crystal, space group, system, functional, remark, result, experiment
AsBrCd2, P3m1, -, MACE-MPA-0 (machine-learned potential), -, formation energy -0.39 eV/atom, -
Cl2HfN2Zr, R3m, "neutral Zr self-interstitial (Zr_{i}), calculated in a cell of 24 atoms", DFT (LDA), -, calculated widest gap near the Fermi level 1.797 eV; calculated gap between filled and empty levels 0.000 eV, -
AlGaInSSe2, -, two-dimensional structure, DFT (r2SCAN), -, mean distance to the nearest neighbour 2.422 Å; height between the outermost atoms 5.233 Å; lattice constant a 3.790 Å; lattice constant b 19.74 Å; mean distance from Ga to its 4 nearest neighbours 2.470 Å; mean distance from Al to its 4 nearest neighbours 2.424 Å, -
CoNi3Si8, Pmmm, "neutral B in an interstitial position (B_{i}), calculated in a cell of 24 atoms", DFT (PBE), -, density of states within about 0.4 eV of the Fermi level 0.264 states/eV per atom, -
AlAsGaSb (11-20), P3m1, film 8.4 angstroms in thickness, DFT (r2SCAN), -, electron affinity 3.97 eV, -
germanium carbide, P3m1, "neutral Ge vacancy (V_{Ge}) (site 4 of 5), calculated in a cell of 30 atoms", DFT (r2SCAN), "doubtful: the moment doesn't fit the electron count, so bands are partly filled on this k-mesh", net spin moment of the cell 3.702 μB; largest spin moment on one atom 0.540 μB, -
Cr2NbO8Ta, Imm2, -, DFT (PBE), doubtful, electron effective mass 1.02 m_e, -
MoW, C2/m, "neutral W vacancy (V_{W}) (next to 2 Mo and 6 W), calculated in a cell of 24 atoms", DFT (PBEsol), -, density of states within about 0.4 eV of the Fermi level 0.585 states/eV per atom, -
copper monochloride, -, "thin (110)-oriented layer, around 9 angstroms thick, outermost chlorine swapped out for iodine", WC, -, calculated band gap 0.82 eV, -
InAlAsP, Cm, -, AM05, doubtful: it includes the strain energy of another functional's geometry, formation energy -0.32 eV/atom, -
wurtzite cadmium monosulfide (10-10), P6_3mc, film 3.6 angstroms in thickness, PBE0@PBE, -, ionization potential 6.73 eV, CdS (P63mc): ionisation energy = 7.26 eV (photoemission)
AgCoFe2, Pmmm, -, DFT (PBEsol), -, calculated band gap 0.00 eV, -